When the (110) tetragonal AuAlTe2 surface (No. 122) is calculated with r2SCAN+rVV10, the surface energy is 0.32 J/m2. When ScHf3Pt4Ge4 (P-43m) is calculated with r2SCAN meta-GGA, the shear modulus is 54 GPa and the Young's modulus is 146 GPa. When monoclinic La8Ga15AsO36 (No. 8) is calculated with HSE06 hybrid DFT, the net magnetic moment is 0.00 μB/atom. When the (310) monoclinic CdGa15As15Po surface (No. 8) is calculated with r2SCAN meta-GGA, the surface energy is 0.54 J/m2. When the (100) surface of RbTa2SbO8 (P2/c) is calculated with r2SCAN+rVV10, the semilocal ionisation energy is 3.80 eV and the semilocal electron affinity is 0.48 eV. We ran r2SCAN meta-GGA on cubic Bi2Zr2O7 (bismuth zirconate) (No. 227) and found that its net magnetic moment is 0.00 μB/atom. We ran rev-vdW-DF2 on CuZnGa2Al(NH3)Se5S (Pmn21) and found that its theoretical excess of a free layer's least direct gap over its band gap is 0.00 eV, its depth of a free layer's highest filled level below the vacuum's is 2.03 eV, its step in the vacuum level across a free layer is 0.00 eV, its theoretical excess of a free layer's band gap over the crystal's is -0.12 eV and its net moment of a free layer is 0 μB per nm². We ran r2SCAN meta-GGA on triclinic La7PmBi7O29(IO3) (No. 1) and found that its bulk modulus is 116 GPa. When AgIn5Se8 (P-42m) is measured, the band gap is 1.1 eV (polycrystal, UV-vis absorption edge). We ran HSE06 hybrid DFT on cubic AgIn5Se8 (No. 216) and found that its theoretical least direct gap is 0.29 eV and its theoretical band gap with spin-orbit coupling is 0.11 eV. When monoclinic NaLi3Cd2In4S10 (No. 4) is calculated with HSE06 hybrid DFT, the theoretical band gap is 3.04 eV. When monoclinic LiHCO3 (lithium hydrogen carbonate) (No. 4) is calculated with r2SCAN+rVV10, the density is 2.09 g/cm³, the energy above competing phases is 9 meV/atom and the cohesive energy is 5.01 eV/atom. When rhombohedral KNaBa7Al12O24Te (No. 160) is calculated with r2SCAN meta-GGA, the electronic permittivity by r2SCAN is 3.67. When BaPdAs (P63/mmc) is calculated with r2SCAN meta-GGA, the shear modulus is 27 GPa and the Young's modulus is 72 GPa. We ran r2SCAN+rVV10 on cubic CdSeS (No. 198) and found that its volume is 22.6 Å³/atom. When 1T-chromium ditelluride is calculated with r2SCAN+D4, the formation energy is -0.39 eV/atom. Experiment gives LaVO4 (P21/c) a volume of 13.91 Å³/atom (diffraction). When tetragonal LaVO4 (I41/amd) is calculated with PBE0, the volume is 15.1 Å³/atom. When triclinic CaU2O2Cl10 (No. 2) is calculated with r2SCAN+rVV10, the volume is 26.3 Å³/atom. When monoclinic La3Ta3N8 (No. 14) is calculated with r2SCAN meta-GGA, the volume is 14.1 Å³/atom. Experiment gives TiB2 (P6/mmm) a work function of 4.1 eV (298 K). We ran r2SCAN meta-GGA on the (10-11) AlB2-type titanium diboride surface and found that its work function is 4.52 eV. We ran r2SCAN meta-GGA on monoclinic CuSb (No. 11) and found that its volume is 21.5 Å³/atom. When V2O5 (Pnnm) is calculated with r2SCAN meta-GGA, the mean surface energy of the equilibrium shape is 0.29 J/m², the share of the equilibrium shape on its main form of face is 60 %, the flatness of the equilibrium shape is 1.61, the elongation of the equilibrium shape is 1.44, the sphericity of the equilibrium shape is 0.80 and the formation energy of a 5 nm particle is -2.431 eV per atom. We ran r2SCAN meta-GGA on monoclinic GdY2Sc2ZrO12 (No. 8) and found that its volume is 12.2 Å³/atom. When monoclinic Rb2HfTe3 (No. 14) is calculated with r2SCAN+rVV10, the theoretical band gap is 0.51 eV. We ran DFT (PBEsol) on Pd3Cu21Ag2Au10 (C2/m) and found that its density is 13.09 g/cm³, its energy above competing phases is 29 meV/atom and its states at Fermi level is 0.27 per eV per atom.